Formula	Space group	System	measured	Theory	Remark	Atomic volume [Å³/atom]
cubic TiCu₂Al intermetallic	Fm-3m	-	volume 13.66 Å³/atom (diffraction)	SOGGA	-	13.2
orthorhombic FeGaSn intermetallic	Pmmm	-	-	DFT (PBEsol)	not the ground state; doubtful	16.7
rhombohedral titanium iron telluride (Ti₃FeTe₆)	R-3	-	-	r²SCAN+rVV10	-	23.2
tetragonal indium bismuthide	P4/nmm	-1.2% biaxial strain parallel to (100)	unstrained InBi (P4/nmm): volume 29.88 Å³/atom (diffraction)	DFT (PBEsol)	-	28.9
trigonal tin lead selenide (SnPb₂Se₃)	P-3m1	-	-	LAK	-	30.7
PbN3Br	P21/m	-	-	MS1	-	19.0
tetragonal Ti₂NbSn intermetallic	P4₂/mmc	-	-	r2SCAN meta-GGA	-	18.3
monoclinic La₄Zn₄Al₃In intermetallic	Pm	-	-	PET-OMat-S (machine-learned potential)	-	23.9
tetragonal MoNi₅Al₄ intermetallic	P4/mmm	-	-	AM05	-	11.9
tetragonal sodium calcium iridium hydride (NaCaIrH₆)	P4/nmm	+0.8% biaxial strain parallel to (001)	-	CHGNet 0.3.0 (machine-learned potential)	-	11.0
As2TeSeBr2	Pm	-	-	rVV10	-	28.7
rhombohedral vanadium chromium antimonide (V₃Cr₃Sb₂)	R32	pressurized to 20 GPa	-	PET-MAD-S 1.6 (machine-learned potential)	-	12.8
YZn2In	Cmcm	-	-	PET-OMAD-S (machine-learned potential)	-	19.5
tetragonal cesium tantalum niobium nitride (Cs₄TaNb₃N₈)	P-4	-	-	MACE-MPA-0 (machine-learned potential)	-	21.7
tetragonal V₂CsS₂O	P4/mmm	-	-	DFT-LDA	-	18.0
Ga5N2P2As	C2	C2 order	-	r2SCAN meta-GGA	-	16.7
orthorhombic CdGePBi	I2₁2₁2₁	-	-	DFT (PBEsol)	-	27.4
TaTiAl10	R-3	-1% biaxial strain in the (11-20) plane	-	MACE-MPA-0 (machine-learned potential)	-	15.6
orthorhombic palladium cobalt platinum germanide (PdCo₂PtGe₂)	Amm2	pressurized to 3 GPa	-	r2SCAN meta-GGA	-	13.7
monoclinic iron silver zinc oxide (FeAg₂ZnO₄)	P2/m	parallel spins	-	BEEF-vdW	-	12.5
cubic rubidium cobalt hydride (Rb₃CoH₆)	Fm-3m	-	-	DFT (PBEsol)	-	14.9
orthorhombic Hf₂Mg₂SbAs	Cmcm	-	-	r²SCAN+D3(BJ)-ATM	-	21.3
triclinic niobium vanadium oxide (NbV₃O₁₀)	P1	pressurized to 6 GPa	-	HSE06 hybrid DFT	-	11.9
monoclinic Rh₇Sn₃ intermetallic	C2/m	under uniaxial strain of -3% in the [010] direction	-	MACE-MPA-0 (machine-learned potential)	-	15.7